DFT results

* MgLa3O (Pm-3m), +2% uniaxial strain along [001]: PBEsol average DOS within approximately ±0.2 eV of the Fermi level 0.780 states/eV per atom, E(ε) − E(0) 2.612 meV/atom, uniaxial stress (+ tensile, − compressive) 1.661 GPa
* orthorhombic Lu2ScNbO7 (Cmcm): r²SCAN calculated energy band gap 3.12 eV
* hexagonal Ni3N (P6322), -2% uniaxial strain along [11-20]: r²SCAN lattice parameter c 4.279 Å, mass density 8.231 g/cc, mean nearest-neighbor separation 1.860 Å, shortest center-to-vertex distance in the Ni coordination polyhedron 1.857 Å, maximum distance from Ni to its first-shell neighbors 1.871 Å, mean strain normal to the load axis 0.744 % [measured: unstrained Ni3N (P6322): a = 4.594, c = 4.325 Å (powder X-ray diffraction); unstrained Ni3N (hexagonal, P6322): density = 7.66 g/cm³]
* L21 MnCo2Ge, +2% biaxial strain in the (111) plane, other dimensions held: PBEsol magnetic moment per atom 1.25 μ_B/atom [measured: unstrained MnCo2Ge (Fm-3m): saturation moment per atom = 1.245 μB (5 K, SQUID magnetometry)]
* orthorhombic Ru3CoAgAl4 (Fmm2), +3.6% biaxial strain in the (001) plane, other dimensions held: r²SCAN mean nearest-neighbor separation 2.595 Å, shortest center-to-vertex distance in the Co coordination polyhedron 2.623 Å, maximum distance from Co to its first-shell neighbors 3.209 Å
* triclinic C18H4Cl4N4S4 (P-1), at 1.5 GPa: HSE06+D3 lattice parameter a 5.968 Å, lattice parameter b 7.519 Å, lattice parameter c 10.18 Å, mass density 2.075 g/cc, mean nearest-neighbor separation 1.364 Å, shortest center-to-vertex distance in the Cl coordination polyhedron 1.702 Å [measured: C18H4Cl4N4S4 (P-1): a = 6.1, b = 7.63, c = 10.25 Å (single crystal, single-crystal X-ray diffraction, on the paper's own axes)]
* tetragonal AgIn3P2Te2 (P-4m2): SevenNet-l3i5 (machine-learned potential) (remark: without LO-TO splitting) ω_max(Γ) 315 cm^-1
* hexagonal VPtAl (P63/mmc): vdW-DF-cx magnetic moment per atom 0.00 μ_B/atom
* LuZrInAl (P4mm): r²SCAN E_form -0.44 eV atom⁻¹
* PdAuAgSn2 (P3m1): PET-OMat-S (machine-learned potential) E_form -0.16 eV atom⁻¹
* Co2Ir2CuRu2 (Pm): PBEsol+DMFT largest long-lived d-shell local moment in the paramagnetic state 1.278 μB, maximum equal-time d-shell moment 1.763 μB, quasiparticle mass enhancement 1/Z 2.117
* rhombohedral Bi3Se4 (R-3m), -3% biaxial strain in the (0001) plane: GFN1-xTB (tight binding) (remark: doubtful: it relaxed to a cell whose proportions differ from the given one's by over 8%) E(ε) − E(0) 11.46 meV/atom, mean in-plane stress σ∥ (positive = tensile) -2.082 GPa
* rhombohedral Pt4Cu3 (R3): MEAM (force field) bulk modulus B0 203 GPa
* rhombohedral Pb2CaB6O12 (R-3): mBJ average electron effective mass 1.78 m0
* Hf2CrZn (P4/mmm): r²SCAN average DOS within approximately ±0.2 eV of the Fermi level 0.989 states/eV per atom, average band velocity magnitude at EF 2.996 10⁵ m/s, G_Hill 50.16 GPa, polycrystalline Young's modulus (Hill) 133.3 GPa, C11 211.2 GPa, C12 100.8 GPa
* orthorhombic Hf3TiO8 (Pmmm), at 1.5 GPa: r2SCAN+rVV10 calculated energy band gap 2.05 eV
* monoclinic Co2NiPd (P21/m): r²SCAN calculated energy band gap 0.00 eV
* hexagonal Hf3Zr3GeSi2 (P-62m), +0.5% biaxial strain in the (11-20) plane: HSE06 (remark: doubtful) average DOS within approximately ±0.2 eV of the Fermi level 0.358 states/eV per atom
* trigonal AlAsSiS (P3m1), +1% biaxial strain in the (0001) plane: LAK average electron effective mass 0.57 m0
* tetragonal MnFe2PtNi2 (P4mm): LDA (remark: doubtful: it includes the strain energy of another functional's geometry) E_form 0.04 eV atom⁻¹
* InGa3Al2N6 (C222): r²SCAN polycrystalline P-wave velocity 7.758 km s⁻¹, polycrystalline shear wave velocity 4.356 km s⁻¹, θD from elastic constants 635.6 K
* LT-TiPtGe, +2.4% biaxial strain in the (110) plane: PET-OMat-S (machine-learned potential) volume per atom 18.4 Å3/atom
* B8 BeTe: WC average DOS within approximately ±0.2 eV of the Fermi level 0.167 states/eV per atom, average band velocity magnitude at EF 5.559 10⁵ m/s
* tetragonal CaIr2Pb7 (I4/mmm): HSE12s calculated energy band gap 0.00 eV
* trigonal Mo2Pt2Se5Te3 (P3m1): HSE06 (remark: doubtful: the average over energy may be far from the value at the Fermi level itself, and can even change the other way) average DOS within approximately ±0.4 eV of the Fermi level 0.288 states/eV per atom
* hexagonal Hf2ReCo3 (P63/mmc): PBEsol volume per atom 13.9 Å3/atom
* tetragonal MgPb4SSe4 (I4/m), at 3 GPa: HSE06 (V − V0)/V0 -5.083 %
* Ge5Se3Te2 (R-3m): r²SCAN volume per atom 23.9 Å3/atom
* rhombohedral Mg2YSbO6 (R3), +1.2% shear strain between [0001] and [1-100]: PBEsol (remark: doubtful) directional harmonic mean hole mass ⟨1/mh*⟩⁻¹ 3.376 m0
* orthorhombic La6GeSb2 (Amm2): SevenNet-0 (machine-learned potential) (remark: doubtful) volume per atom 32.5 Å3/atom
* tetragonal CrPt6Bi (P4/mmm): PBEsol+DMFT largest long-lived d-shell local moment in the paramagnetic state 3.909 μB, maximum equal-time d-shell moment 4.064 μB
* Cs2PdZnBr6 (I4/mmm): DD-r2SCANH strong-absorption onset (α = 10 μm⁻¹) 3.176 eV, R(589 nm) 11.95 %, refractive index at a wavelength of 589 nm 2.056, extinction coefficient at 589 nm 0.000, refractive index at a wavelength of 193 nm 1.474, extinction coefficient at 193 nm 0.550